With LDA, we obtain for ordered Cd0.5Zn0.5WO4 (space group P2) (uniaxial strain ε = +1.5% along [010]) a d_max from Zn to its first coordination shell of 2.268 Å and an average transverse strain of -0.488 %. Calculations on the Cu-Ni compound Cu3Ni5 (space group I4/mmm) with MACE-MPA-0 (machine-learned potential) yield an atomic volume of 11.3 Å^3/atom. Calculations on Zr2Nb6C3N5 (space group P3m1) (-3% isotropic strain within the (0001) plane) with PET-MAD-S 1.6 (machine-learned potential) yield an atomic volume of 11.3 Å^3/atom. With vdW-DF-cx, we obtain for AgBiO2 (silver bismuth oxide) (space group R-3m) an atomic volume of 15.3 Å^3/atom. Calculations on epsilon-indium monoselenide (+1% isotropic strain within the (0001) plane) with PET-OMAD-S+D3(BJ) (machine-learned potential) yield an elastic strain energy of 1.498 meV per atom and a direction-averaged in-plane stress σip (positive for tension) of 0.830 GPa. With PBEsol+D3(BJ), we obtain for ordered CdI1.5Cl0.5 (space group R-3m) (+0.8% isotropic strain within the (0001) plane) (remark: doubtful) a direction-averaged hole mass mh (harmonic mean) of 0.653 mₑ. With PBEsol, we obtain for zinc-blende aluminum phosphide (space group F-43m) an atomic volume of 20.5 Å^3/atom. Calculations on TiWO5 (space group I4mm) with PET-OMAD-S (machine-learned potential) yield an atomic volume of 17.4 Å^3/atom. Calculations on MoReS2Se2 (space group P-6m2) with PBEsol (remark: doubtful: it includes the strain energy of another functional's geometry) yield an enthalpy of formation of -0.54 eV atom⁻¹. With PBEsol, we obtain for FeNiO2 (iron nickel oxide) (space group C2/m) an enthalpy of formation of -0.79 eV atom⁻¹. Calculations on GeSi2N4 (space group Imma) with r2SCAN yield a direction-averaged hole mass mh (harmonic mean) of 0.693 mₑ. With PBE, we obtain for GePbCSn (space group Pmm2) an atomic volume of 24.4 Å^3/atom. With SCAN, we obtain for WMo2S4Se2 (space group P3m1) a theoretical band gap Eg of 0.62 eV. With r2SCAN, we obtain for Li3YV4O12 (lithium yttrium vanadium oxide) (space group P1) a largest local spin magnetic moment μ_spin of 0.910 μB. With PBEsol, we obtain for Mg3AlGaO6 (magnesium aluminum gallium oxide) (space group R3m) a theoretical band gap Eg of 3.00 eV. Calculations on ordered In4Sn0.5Si0.5O8 (space group P-1) (at 6 gigapascals) with PBEsol yield an effective mass of electrons of 0.21 mₑ. Calculations on ε-Ag3Sn (space group Pmmn) ((001) biaxial strain, ε∥ = +1.5%, ε⊥ = 0) with PET-OMAD-S (machine-learned potential) yield an elastic strain energy of 4.597 meV per atom and a direction-averaged in-plane stress σip (positive for tension) of 2.566 GPa. Calculations on GeSe (space group Pnma) (on the lattice of GeS) with r2SCAN yield a theoretical direct gap Eg,dir of 0.464 eV. When unstrained GeSe (Pnma) is measured, the smallest direct gap is 1.15 eV (single crystal, room-temperature absorption). With PBE, we obtain for NaBaZrBiO6 (space group P4/nmm) (uniaxial strain ε = -1% along [110]) an effective mass of electrons of 0.38 mₑ. With HSE06@PBE, we obtain for ordered Ga0.2Al0.8Sb (space group Imm2) ((010) biaxial strain, ε∥ = -2.25%, ε⊥ = 0) a theoretical band gap Eg of 1.46 eV. In the lab, Ga0.2Al0.8Sb (alloy, F-43m) shows a band gap of 1.49 eV (300 K, cast ingot, p-type 8.6e17 to 2.8e18 cm-3, optical). With LDA, we obtain for bismuth antimonide (space group R3m) (uniaxial strain ε = +4.5% along [0001]) an elastic strain energy of 6.587 meV per atom and a uniaxial stress (tension positive) of 1.549 GPa. With PW91, we obtain for strontium subnitride (space group R-3m) (uniaxial strain ε = +2.4% along [0001]) a DOS within ~0.2 eV of EF of 0.315 states/eV per atom, a Fermi-surface average of vF of 4.772 10⁵ m/s, an elastic strain energy of 1.929 meV per atom and a uniaxial stress (tension positive) of 0.926 GPa. Calculations on trigonal BaSi2 (space group P-3m1) with PBE yield an atomic volume of 25.5 Å^3/atom. Experimentally, it has a volume of 25.20 Å³/atom (diffraction). With PBEsol, we obtain for ThAsSe (space group P4/nmm) an enthalpy of formation of -1.47 eV atom⁻¹.